First-principles data

Ru3Sn7 [#229] / rVV10 / a-axis lattice constant: 9.570 Å; vs measured: a = 9.351 Å (Ir3Sn7 type (D8f))
TiAu2 [#139] / vdW-DF3-opt2 / a-axis lattice constant: 3.436 Å / unit-cell edge length c: 8.537 Å; vs measured: a = 3.419, c = 8.514 Å (C11b)
Ba9SrTi10O30 [P4] / HSE06+D3 / a-axis lattice constant: 8.776 Å / unit-cell edge length c: 7.980 Å
thiospinel CuV2S4 / r2SCAN meta-GGA / a-axis lattice constant: 9.857 Å; vs measured: a = 9.824 Å (spinel)
KSbSe2 [#2] / optB88-vdW / a-axis lattice constant: 6.467 Å / lattice parameter b: 6.452 Å / unit-cell edge length c: 12.526 Å / unit-cell parameter α: 99.00 ° / lattice angle β: 98.69 ° / γ: 102.57 °
hcp Zn [#194] / BEEF-vdW / a-axis lattice constant: 2.646 Å / unit-cell edge length c: 5.292 Å; vs measured: a = 2.66, c = 4.93 Å
MnB4 [P21/c] / revTPSS / a-axis lattice constant: 5.386 Å / lattice parameter b: 5.343 Å / unit-cell edge length c: 5.421 Å / lattice angle β: 114.78 °; vs measured: a = 5.896, b = 5.367, c = 5.503 Å (monoclinic, P2_1/c setting, powder XRD, on the paper's own axes)
MnAl2O4 spinel [Fd-3m] / optB88-vdW / a-axis lattice constant: 8.241 Å; vs measured: a = 8.271 Å (spinel)
α-Co [#194] / r²SCAN+rVV10 / a-axis lattice constant: 2.464 Å / unit-cell edge length c: 4.004 Å; vs measured: a = 2.51, c = 4.09 Å
tetragonal Fe2B [I4/mcm] / revPBE / a-axis lattice constant: 5.082 Å / unit-cell edge length c: 4.263 Å; vs measured: a = 5.078, c = 4.249 Å (tetragonal)
rocksalt LaS / r2SCAN meta-GGA / a-axis lattice constant: 5.888 Å; vs measured: a = 5.857 Å (rocksalt, powder XRD)
Cs2ZnGe3Se8 [#19] / HSE06 hybrid DFT / a-axis lattice constant: 7.663 Å / lattice parameter b: 13.719 Å / unit-cell edge length c: 17.817 Å; vs measured: a = 7.576, b = 12.619, c = 17.654 Å (293 K, diffraction, on the paper's own axes)
PtS [P42/mmc] / r²SCAN0 / a-axis lattice constant: 3.489 Å / unit-cell edge length c: 6.060 Å; vs measured: a = 3.47, c = 6.12 Å (cooperite)
Ag2GeS3 [Cmc21] / r²SCAN0 / a-axis lattice constant: 11.884 Å / lattice parameter b: 7.073 Å / unit-cell edge length c: 6.387 Å; vs measured: a = 11.788, b = 7.075, c = 6.343 Å (300 K, synchrotron powder XRD, on the paper's own axes)
B33 ZrPt / RPBE / a-axis lattice constant: 3.470 Å / lattice parameter b: 10.479 Å / unit-cell edge length c: 4.337 Å
half-Heusler HfCoSb / optB88-vdW / a-axis lattice constant: 6.059 Å; vs measured: a = 6.038 Å
AlB2-type LuB2 [#191] / AM05 / a-axis lattice constant: 3.212 Å / unit-cell edge length c: 3.655 Å; vs measured: a = 3.246, c = 3.704 Å (hexagonal)
monoclinic WO2 [#14] / PBE0 / a-axis lattice constant: 5.539 Å / lattice parameter b: 4.913 Å / unit-cell edge length c: 5.666 Å / lattice angle β: 121.03 °; vs measured: a = 4.86, c = 2.77 Å (distorted rutile, rutile-type subcell of distorted form, on the paper's own axes)
Rb2CuCl4 [Cmce] / DFT (PBEsol) / a-axis lattice constant: 15.523 Å / lattice parameter b: 7.024 Å / unit-cell edge length c: 7.025 Å; vs measured: a = 15.54 Å (295 K, neutron powder diffraction, on the paper's own axes)
CaBi2 [#63] / revPBE / a-axis lattice constant: 4.838 Å / lattice parameter b: 17.363 Å / unit-cell edge length c: 4.627 Å; vs measured: a = 4.697, b = 17.069, c = 4.613 Å (diffraction, on the paper's own axes)
RuIn3 [#136] / r2SCAN meta-GGA / a-axis lattice constant: 7.023 Å / unit-cell edge length c: 7.298 Å; vs measured: a = 7.003, c = 7.247 Å (diffraction)
Pd [#225] / LAK / a-axis lattice constant: 4.025 Å; vs measured: a = 3.891 Å
pyrite-type SiP2 / DFT-LDA / a-axis lattice constant: 5.664 Å; vs measured: a = 5.705 Å (pyrite)
geikielite (MgTiO3) / HSE06 hybrid DFT / a-axis lattice constant: 5.043 Å / unit-cell edge length c: 13.871 Å; vs measured: a = 5.055, c = 13.894 Å (ilmenite-type rhombohedral, powder XRD)
γ-Ge3N4 [#227] / revPBE / a-axis lattice constant: 8.352 Å; vs measured: a = 8.213 Å (powder, X-ray diffraction)
CdCl2-type FeCl2 / DFT (PBE) / a-axis lattice constant: 3.532 Å / unit-cell edge length c: 20.552 Å; vs measured: a = 3.593, c = 17.6 Å (CdCl2 type, 298 K)
Cr2AlC MAX phase [P63/mmc] / HSEsol / a-axis lattice constant: 2.841 Å / unit-cell edge length c: 12.776 Å; vs measured: a = 2.863, c = 12.83 Å (powder XRD)
half-Heusler HfPdSn [F-43m] / DFT (PBE) / a-axis lattice constant: 6.366 Å; vs measured: a = 6.299 Å (diffraction)
inverse Heusler Fe2CoSi [#216] / AM05 / a-axis lattice constant: 5.524 Å; vs measured: a = 5.64 Å (polycrystal, 295 K, powder X-ray diffraction)
YGa [Cmcm] / vdW-DF2 / a-axis lattice constant: 4.446 Å / lattice parameter b: 11.075 Å / unit-cell edge length c: 4.145 Å; vs measured: a = 4.302, b = 10.86, c = 4.073 Å (on the paper's own axes)
brannerite-type MgV2O6 [C2/m] / optB86b-vdW / a-axis lattice constant: 9.328 Å / lattice parameter b: 3.466 Å / unit-cell edge length c: 6.737 Å / lattice angle β: 112.91 °; vs measured: a = 9.279, b = 3.502, c = 6.731 Å (powder, X-ray diffraction, on the paper's own axes)
SrAuSi3 [#107] / optB88-vdW / a-axis lattice constant: 4.479 Å / unit-cell edge length c: 9.902 Å; vs measured: a = 4.409, c = 9.947 Å